DFT results

| Crystal | Symmetry | System | Functional | Remark | Result | expt. |
|---|---|---|---|---|---|---|
| cubic Fe$_2$Cd$_3$Ge | Fd-3m | - | GGA-PBE | - | largest local spin magnetic moment μ$_{spin}$ 2.340 Bohr magnetons | - |
| hexagonal ordered W$_{0.5}$Mo$_{0.5}$S$_2$ | P-6m2 | under biaxial strain of +2.25% in the (0001) plane | HSEsol | - | theoretical energy gap 1.0 eV | unstrained W0.5Mo0.5S2 (alloy, P63/mmc): band gap 1.4 eV (photoluminescence at ambient conditions) |
| InLiO | P4/mmm | +4.5% biaxial strain in the (110) plane, other dimensions held | PET-OMAD-S (machine-learned potential) | - | frequency of the lowest Γ-point optical mode (negative values denote imaginary frequencies) 117.2 cm⁻¹ | - |
| rhombohedral lead tetrafluorostannate | R-3m | - | SevenNet-l3i5 (machine-learned potential) | - | E$_f$ -2.3 eV per atom | - |
| monoclinic GaBiAl$_2$O$_6$ | Pm | - | GGA-PBEsol | - | average Bi-site bond length (first coordination sphere) 2.295 Å | - |
| K2NiF4-type strontium orthostannate | I4/mmm | - | SCAN | - | CBM effective mass 0.36 m₀ | - |
| TaRu2N3 | P-6m2 | - | RPBE | - | DOS within ~0.2 eV of E$_F$ 0.983 states/eV per atom | - |
| TaNb3Co8 | R3m | +2% biaxial strain in the (0001) plane | GGA-PBE | - | volume 13 Å³ per atom | - |
| rhombohedral ordered Hf$_{0.25}$Ti$_{0.75}$N | R-3m | ε_[0001] = +1%, uniaxial | r²SCAN | - | mean strain normal to the load axis -0.265 % | - |
| orthorhombic PtPN$_3$ | Amm2 | - | PET-OMAD-S (machine-learned potential) | - | frequency of the lowest Γ-point optical mode (negative values denote imaginary frequencies) 172.5 cm⁻¹ | - |
| gallium(II) sulfide | - | nanosheet | GGA-PBEsol | - | lattice constant a 3.578 Å; average nearest-neighbour interatomic distance 2.333 Å; geometric thickness (center to center of the outermost atoms) 4.603 Å; shortest Ga–X distance (X in the first shell) 2.333 Å; maximum first-shell Ga–neighbour separation r$_{max}$ 2.433 Å | - |
| C15 ZrZn$_2$ | Fd-3m | - | PET-OMat-S (machine-learned potential) | - | volume 17 Å³ per atom | volume 16.86 Å³/atom (diffraction) |
| HfZr2GeO8 | Amm2 | - | GGA-PBEsol | - | volume 11 Å³ per atom | - |
| trigonal ordered In$_{0.5}$Ga$_{0.5}$Sb | P3m1 | - | PET-OMat-S (machine-learned potential) | without LO-TO splitting | highest phonon wavenumber at q = 0 (without LO–TO splitting) 190 cm⁻¹ | - |
| cubic boron nitride | - | - | GW (G0W0@LDA) | - | theoretical energy gap 6.3 eV | band gap 6.0 eV (cubic, uncertainty 0.5 eV, X-ray emission spectra) |
| monoclinic ZnGa$_6$SiN$_8$ | Pm | under an applied pressure of 12 GPa | PET-OMat-S (machine-learned potential) | - | volume 11 Å³ per atom | - |